First-principles data

orthorhombic ordered Sr$_{0.5}$Ca$_{0.5}$TcO$_3$ in Pmn2$_1$ was studied in r2SCAN meta-GGA, where its volume equals 12 Å³/atom.
Within HSE06 hybrid DFT, monoclinic AlThNbO$_6$ in Cm is found to have a volume of 13 Å³/atom.
monoclinic Lu$_2$MnPt$_2$ in C2/c was studied in r2SCAN meta-GGA, where its volume equals 20 Å³/atom.
W2Co3Be in Cmcm (no spin) was studied in r2SCAN meta-GGA, where its volume equals 11 Å³/atom.
In the lab, BiVO4 (Pbcn) shows a volume of 13.51 Å³/atom (diffraction). monoclinic BiVO$_4$ (bismuth vanadate) in Cc was studied in DFT (PBE), where its volume equals 14 Å³/atom.
Within r2SCAN+rVV10, beta-copper(I) azide is found to have a volume of 12 Å³/atom.
In the lab, UAsSe (P4/nmm) shows a volume of 22.11 Å³/atom (diffraction). tetragonal UAsSe in P4/nmm was studied in r2SCAN meta-GGA, where its volume equals 23 Å³/atom.
Within HSE06 hybrid DFT, tetragonal ordered Cs$_{0.5}$Li$_{0.5}$I in P4/nmm is found to have a volume of 43 Å³/atom.
Within r2SCAN+U, rhombohedral LiNi$_3$F$_{12}$ in R3 is found to have a volume of 11 Å³/atom.
Experiment gives TiO2 (P42/mnm) a volume of 10.40 Å³/atom (diffraction). Within r2SCAN meta-GGA, rhombohedral TiO$_2$ (titanium dioxide) in R$\bar{3}$m is found to have a volume of 12 Å³/atom.
Within r2SCAN meta-GGA, tetragonal Y$_2$CuO$_4$ in I4/mmm is found to have a volume of 12 Å³/atom.
Measurements on PrCrGe3 (P63/mmc) find a volume of 18.63 Å³/atom (295 K, diffraction). Within DFT (PBE), PrCrGe3 in P63/mmc is found to have a volume of 19 Å³/atom.
monoclinic Na$_3$Ni$_4$O$_8$(O$_2$) in Cm was studied in r2SCAN meta-GGA, where its volume equals 15 Å³/atom.
rhombohedral MgHgF$_3$ in R$\bar{3}$m was studied in r2SCANh, where its volume equals 12 Å³/atom.
In the lab, CsSnI3 (Pnma) shows a volume of 43.59 Å³/atom (300 K, diffraction). rhombohedral CsSnI$_3$ (cesium tin iodide) in R$\bar{3}$m was studied in r2SCAN+rVV10, where its volume equals 46 Å³/atom.
Within r2SCAN+D4, hexagonal WTeS in P6$_3$mc is found to have a volume of 21 Å³/atom.
Within r2SCAN meta-GGA, elpasolite Cs$_2$KCeF$_6$ is found to have a volume of 22 Å³/atom.
Y3ZrRh4 in P4/mmm was studied in r2SCAN meta-GGA, where its volume equals 19 Å³/atom.
Within r2SCAN meta-GGA, hexagonal Hf$_3$Ta$_3$Ga$_2$B in P$\bar{6}$2m (spin-paired calculation) is found to have a volume of 17 Å³/atom.
orthorhombic GeSi$_2$O$_6$ in Fdd2 was studied in DFT (PBE), where its volume equals 16 Å³/atom.
trigonal RaCaMo$_2$O$_8$ in P$\bar{3}$m1 was studied in HSE06 hybrid DFT, where its volume equals 20 Å³/atom.
rhombohedral K$_4$Ti$_2$Ta$_2$O$_{11}$ in R$\bar{3}$m was studied in r2SCAN meta-GGA, where its volume equals 14 Å³/atom.
Within r2SCAN meta-GGA, hexagonal Sr$_3$Ca$_2$Al$_6$ in P$\bar{6}$m2 is found to have a volume of 27 Å³/atom.
Within r2SCAN meta-GGA, LiCaVO4 in P1 is found to have a volume of 12 Å³/atom.
Mo2ZnN in P63mc was studied in r2SCAN meta-GGA, where its volume equals 13 Å³/atom.
Experimentally, SrAl2O4 (P21) has a volume of 13.71 Å³/atom (diffraction). hexagonal strontium aluminate in P6$_3$22 was studied in r2SCAN+U, where its volume equals 14 Å³/atom.
Within r2SCAN meta-GGA, Cu2Te3 in Immm is found to have a volume of 27 Å³/atom.
Within DFT (PBE), SrCaCu in Pnma is found to have a volume of 32 Å³/atom.
Within r2SCAN+rVV10, Ni(NH3)2I2 in Imm2 is found to have a volume of 16 Å³/atom.
Within r2SCAN meta-GGA, rhombohedral Ag$_7$O$_6$ in R$\bar{3}$m is found to have a volume of 18 Å³/atom.
Experimentally, LuRhGe (Pnma) has a volume of 17.73 Å³/atom (diffraction). Within DFT (PBE), LuRhGe in Pnma is found to have a volume of 18 Å³/atom.
Within r2SCAN meta-GGA, tetragonal K$_2$CuZnTe$_4$ in I$\bar{4}$m2 is found to have a volume of 30 Å³/atom.